First-principles data

Hg2Cd2SeTe3 (space group No. 156)
functional: SevenNet-l3i5 (machine-learned potential)
arithmetic mean of the Voigt and Reuss shear moduli: 11.39 GPa
isotropic Young's modulus in the Voigt–Reuss–Hill (VRH) scheme: 30.84 GPa
elastic tensor component C11: 50.34 GPa
elastic tensor component C12: 30.87 GPa
elastic tensor component C13: 23.11 GPa
elastic tensor component C33: 61.26 GPa

ZrLaN2 (space group No. 166)
functional: PET-MAD-S 1.6 (machine-learned potential)
arithmetic mean of the Voigt and Reuss shear moduli: 110.3 GPa
isotropic Young's modulus in the Voigt–Reuss–Hill (VRH) scheme: 270.5 GPa
elastic tensor component C11: 292.1 GPa
elastic tensor component C12: 68.61 GPa
elastic tensor component C13: 112.8 GPa
elastic tensor component C33: 321.1 GPa

AgPd3 (space group No. 65)
functional: EAM (force field)
arithmetic mean of the Voigt and Reuss shear moduli: 43.20 GPa
isotropic Young's modulus in the Voigt–Reuss–Hill (VRH) scheme: 119.6 GPa
Poisson's ratio (Hill): 0.384
longitudinal wave velocity of the polycrystalline aggregate: 4.429 km/s
transverse acoustic velocity v_T in polycrystalline form: 1.923 km/s
Debye temperature from elastic wave velocities: 261.2 K

wurtzite HgSe (space group P63mc)
functional: r2SCAN
arithmetic mean of the Voigt and Reuss shear moduli: 13.28 GPa
isotropic Young's modulus in the Voigt–Reuss–Hill (VRH) scheme: 36.58 GPa
elastic tensor component C11: 68.46 GPa
elastic tensor component C12: 44.23 GPa
elastic tensor component C13: 35.20 GPa
elastic tensor component C33: 79.80 GPa
experiment: HgSe (F-43m): shear modulus = 14.8 GPa (isotropic average of measured elastic constants)

PbCdSn2Se4 (space group Cccm)
functional: PET-MAD-S 1.6 (machine-learned potential)
arithmetic mean of the Voigt and Reuss shear moduli: 24.43 GPa
isotropic Young's modulus in the Voigt–Reuss–Hill (VRH) scheme: 63.30 GPa
Γ-point frequency of the computational cell's topmost phonon branch: 149.8 1/cm
E − E(I4/mmm ordering): 6.798 meV/atom
Poisson's ratio (Hill): 0.295
longitudinal wave velocity of the polycrystalline aggregate: 3.530 km/s

HgPb2SSe2 (space group No. 107)
functional: PET-OMAD-S (machine-learned potential)
arithmetic mean of the Voigt and Reuss shear moduli: 18.40 GPa
isotropic Young's modulus in the Voigt–Reuss–Hill (VRH) scheme: 49.62 GPa
elastic tensor component C11: 76.08 GPa
elastic tensor component C12: 46.81 GPa
elastic tensor component C13: 36.52 GPa
elastic tensor component C33: 99.33 GPa

NiHf3P (space group No. 63)
functional: PET-OMAD-S (machine-learned potential)
arithmetic mean of the Voigt and Reuss shear moduli: 55.68 GPa
isotropic Young's modulus in the Voigt–Reuss–Hill (VRH) scheme: 147.1 GPa
Poisson's ratio (Hill): 0.321
longitudinal wave velocity of the polycrystalline aggregate: 4.292 km/s
transverse acoustic velocity v_T in polycrystalline form: 2.206 km/s
Debye temperature from elastic wave velocities: 279.9 K

InTbS2 (space group No. 166)
functional: MACE-MPA-0 (machine-learned potential)
arithmetic mean of the Voigt and Reuss shear moduli: 21.53 GPa
isotropic Young's modulus in the Voigt–Reuss–Hill (VRH) scheme: 53.51 GPa
elastic tensor component C11: 77.08 GPa
elastic tensor component C12: 14.83 GPa
elastic tensor component C13: 15.06 GPa
elastic tensor component C33: 68.27 GPa

NaSbSe2 (space group No. 166)
functional: PBEsol
arithmetic mean of the Voigt and Reuss shear moduli: 23.01 GPa
isotropic Young's modulus in the Voigt–Reuss–Hill (VRH) scheme: 57.79 GPa
elastic tensor component C11: 81.64 GPa
elastic tensor component C12: 23.53 GPa
elastic tensor component C13: 24.43 GPa

LaIrInGa4 (space group P4/mmm)
functional: SevenNet-l3i5 (machine-learned potential)
arithmetic mean of the Voigt and Reuss shear moduli: 29.42 GPa
isotropic Young's modulus in the Voigt–Reuss–Hill (VRH) scheme: 78.85 GPa
elastic tensor component C11: 138.6 GPa
elastic tensor component C12: 49.37 GPa
elastic tensor component C13: 61.90 GPa
elastic tensor component C33: 116.7 GPa

Ga3Sc4Ge (space group No. 25)
functional: MACE-MPA-0 (machine-learned potential)
arithmetic mean of the Voigt and Reuss shear moduli: 45.97 GPa
isotropic Young's modulus in the Voigt–Reuss–Hill (VRH) scheme: 114.7 GPa
Poisson's ratio (Hill): 0.247
longitudinal wave velocity of the polycrystalline aggregate: 5.325 km/s
transverse acoustic velocity v_T in polycrystalline form: 3.086 km/s
Debye temperature from elastic wave velocities: 376.6 K

HfSiC2 (space group R3m)
functional: SevenNet-0 (machine-learned potential)
arithmetic mean of the Voigt and Reuss shear moduli: 49.62 GPa
isotropic Young's modulus in the Voigt–Reuss–Hill (VRH) scheme: 136.9 GPa
elastic tensor component C11: 299.4 GPa
elastic tensor component C12: 147.8 GPa
elastic tensor component C13: 124.7 GPa
elastic tensor component C33: 319.2 GPa

In3Ga2P2As3 (space group Cm)
functional: MACE-MPA-0 (machine-learned potential)
arithmetic mean of the Voigt and Reuss shear moduli: 27.78 GPa
isotropic Young's modulus in the Voigt–Reuss–Hill (VRH) scheme: 72.34 GPa
Poisson's ratio (Hill): 0.302
empirical-model Hv: 4.195 GPa
longitudinal wave velocity of the polycrystalline aggregate: 4.455 km/s
transverse acoustic velocity v_T in polycrystalline form: 2.373 km/s

Zn2Hg3Se2Te3 (space group No. 44)
functional: Stillinger-Weber (force field)
arithmetic mean of the Voigt and Reuss shear moduli: 16.18 GPa
isotropic Young's modulus in the Voigt–Reuss–Hill (VRH) scheme: 43.71 GPa
Poisson's ratio (Hill): 0.351
longitudinal wave velocity of the polycrystalline aggregate: 3.103 km/s
transverse acoustic velocity v_T in polycrystalline form: 1.488 km/s
Debye temperature from elastic wave velocities: 162.3 K

Ir5Si3 (space group No. 65)
functional: PET-OMat-S (machine-learned potential)
arithmetic mean of the Voigt and Reuss shear moduli: 121.5 GPa
isotropic Young's modulus in the Voigt–Reuss–Hill (VRH) scheme: 316.9 GPa
Poisson's ratio (Hill): 0.304
longitudinal wave velocity of the polycrystalline aggregate: 5.221 km/s
transverse acoustic velocity v_T in polycrystalline form: 2.773 km/s
Debye temperature from elastic wave velocities: 385.3 K

URbF6 (space group No. 148)
functional: LDA+U
remark: doubtful
arithmetic mean of the Voigt and Reuss shear moduli: 11.66 GPa
isotropic Young's modulus in the Voigt–Reuss–Hill (VRH) scheme: 30.19 GPa
elastic tensor component C11: 57.97 GPa
elastic tensor component C12: 18.81 GPa
elastic tensor component C13: 4.87 GPa
elastic tensor component C33: 50.10 GPa

Mo6BaKS6 (space group No. 174)
functional: PET-OMAD-S (machine-learned potential)
arithmetic mean of the Voigt and Reuss shear moduli: 24.30 GPa
isotropic Young's modulus in the Voigt–Reuss–Hill (VRH) scheme: 62.10 GPa
elastic tensor component C11: 55.61 GPa
elastic tensor component C12: 27.09 GPa
elastic tensor component C13: 16.06 GPa
elastic tensor component C33: 258.5 GPa

Ba6ZrO8 (space group Fm-3m)
functional: r2SCAN
arithmetic mean of the Voigt and Reuss shear moduli: 41.81 GPa
isotropic Young's modulus in the Voigt–Reuss–Hill (VRH) scheme: 106.9 GPa
elastic tensor component C11: 138.5 GPa
elastic tensor component C12: 51.24 GPa
elastic tensor component C44: 40.64 GPa

ZnFeBa2N (space group No. 123)
functional: SevenNet-l3i5 (machine-learned potential)
remark: not the ground state
arithmetic mean of the Voigt and Reuss shear moduli: 26.06 GPa
isotropic Young's modulus in the Voigt–Reuss–Hill (VRH) scheme: 66.32 GPa
elastic tensor component C11: 72.57 GPa
elastic tensor component C12: 18.78 GPa
elastic tensor component C13: 18.44 GPa
elastic tensor component C33: 234.9 GPa

CuScTe2 (space group No. 166)
functional: r2SCAN
arithmetic mean of the Voigt and Reuss shear moduli: 15.04 GPa
isotropic Young's modulus in the Voigt–Reuss–Hill (VRH) scheme: 41.75 GPa
elastic tensor component C11: 101.8 GPa
elastic tensor component C12: 40.91 GPa
elastic tensor component C13: 42.41 GPa

ZnSiO3 (zinc metasilicate) (space group No. 38), using the ZnGeO3 cell parameters
functional: PBEsol
arithmetic mean of the Voigt and Reuss shear moduli: 38.08 GPa
isotropic Young's modulus in the Voigt–Reuss–Hill (VRH) scheme: 94.91 GPa
Poisson's ratio (Hill): 0.246
longitudinal wave velocity of the polycrystalline aggregate: 5.867 km/s
transverse acoustic velocity v_T in polycrystalline form: 3.404 km/s

Zn2Hg3S5 (space group No. 160)
functional: Stillinger-Weber (force field)
arithmetic mean of the Voigt and Reuss shear moduli: 27.60 GPa
isotropic Young's modulus in the Voigt–Reuss–Hill (VRH) scheme: 74.53 GPa
elastic tensor component C11: 126.1 GPa
elastic tensor component C12: 63.61 GPa
elastic tensor component C13: 60.48 GPa
elastic tensor component C33: 125.7 GPa

Al3PdCo2Zr3 (space group No. 189)
functional: PET-OMat-S (machine-learned potential)
arithmetic mean of the Voigt and Reuss shear moduli: 62.17 GPa
isotropic Young's modulus in the Voigt–Reuss–Hill (VRH) scheme: 161.5 GPa
elastic tensor component C11: 211.8 GPa
elastic tensor component C12: 80.63 GPa
elastic tensor component C13: 113.8 GPa
elastic tensor component C33: 167.3 GPa

Ga4Ta2Sc (space group No. 139), using the ScV2Ga4 cell parameters
functional: MACE-MPA-0 (machine-learned potential)
arithmetic mean of the Voigt and Reuss shear moduli: 86.29 GPa
isotropic Young's modulus in the Voigt–Reuss–Hill (VRH) scheme: 231.2 GPa
elastic tensor component C11: 333.1 GPa
elastic tensor component C12: 206.5 GPa
elastic tensor component C13: 184.3 GPa
elastic tensor component C33: 350.6 GPa

Ta6W5Al (space group Immm)
functional: MACE-MPA-0 (machine-learned potential)
arithmetic mean of the Voigt and Reuss shear moduli: 91.62 GPa
isotropic Young's modulus in the Voigt–Reuss–Hill (VRH) scheme: 247.6 GPa
Poisson's ratio (Hill): 0.351
longitudinal wave velocity of the polycrystalline aggregate: 4.899 km/s
transverse acoustic velocity v_T in polycrystalline form: 2.347 km/s
Debye temperature from elastic wave velocities: 306.2 K

In5PdY3 (space group No. 189)
functional: MACE-MPA-0 (machine-learned potential)
arithmetic mean of the Voigt and Reuss shear moduli: 31.91 GPa
isotropic Young's modulus in the Voigt–Reuss–Hill (VRH) scheme: 81.42 GPa
elastic tensor component C11: 96.33 GPa
elastic tensor component C12: 38.42 GPa
elastic tensor component C13: 48.15 GPa
elastic tensor component C33: 82.75 GPa

AlCd3Ni4 (space group No. 139)
functional: MACE-MPA-0 (machine-learned potential)
arithmetic mean of the Voigt and Reuss shear moduli: 33.92 GPa
isotropic Young's modulus in the Voigt–Reuss–Hill (VRH) scheme: 92.76 GPa
elastic tensor component C11: 187.9 GPa
elastic tensor component C12: 49.04 GPa
elastic tensor component C13: 110.6 GPa
elastic tensor component C33: 133.6 GPa

AlTlCu2Se4 (space group No. 39)
functional: MACE-MPA-0 (machine-learned potential)
arithmetic mean of the Voigt and Reuss shear moduli: 16.78 GPa
isotropic Young's modulus in the Voigt–Reuss–Hill (VRH) scheme: 45.07 GPa
Γ-point frequency of the computational cell's topmost phonon branch: 335.7 1/cm
E − E(I-42m ordering): 25.09 meV/atom
Poisson's ratio (Hill): 0.343
longitudinal wave velocity of the polycrystalline aggregate: 3.501 km/s

Ni4B (space group No. 166)
functional: SevenNet-0 (machine-learned potential)
arithmetic mean of the Voigt and Reuss shear moduli: 36.09 GPa
isotropic Young's modulus in the Voigt–Reuss–Hill (VRH) scheme: 101.1 GPa
elastic tensor component C11: 226.8 GPa
elastic tensor component C12: 149.3 GPa
elastic tensor component C13: 124.2 GPa
elastic tensor component C33: 276.1 GPa

RuCo2Ti3Si3 (space group No. 8)
functional: PET-OMat-S (machine-learned potential)
arithmetic mean of the Voigt and Reuss shear moduli: 32.87 GPa
isotropic Young's modulus in the Voigt–Reuss–Hill (VRH) scheme: 91.62 GPa
Poisson's ratio (Hill): 0.394
longitudinal wave velocity of the polycrystalline aggregate: 5.878 km/s
transverse acoustic velocity v_T in polycrystalline form: 2.463 km/s
Debye temperature from elastic wave velocities: 334.7 K

RuNi5Cu4 (space group P4/mmm)
functional: PET-OMat-S (machine-learned potential)
arithmetic mean of the Voigt and Reuss shear moduli: 78.55 GPa
isotropic Young's modulus in the Voigt–Reuss–Hill (VRH) scheme: 206.7 GPa
elastic tensor component C11: 303.0 GPa
elastic tensor component C12: 104.4 GPa
elastic tensor component C13: 160.9 GPa
elastic tensor component C33: 225.1 GPa

AgNa2CsO2 (space group No. 139)
functional: PBEsol
arithmetic mean of the Voigt and Reuss shear moduli: 9.98 GPa
isotropic Young's modulus in the Voigt–Reuss–Hill (VRH) scheme: 27.58 GPa
elastic tensor component C11: 60.73 GPa
elastic tensor component C12: 28.80 GPa
elastic tensor component C13: 26.94 GPa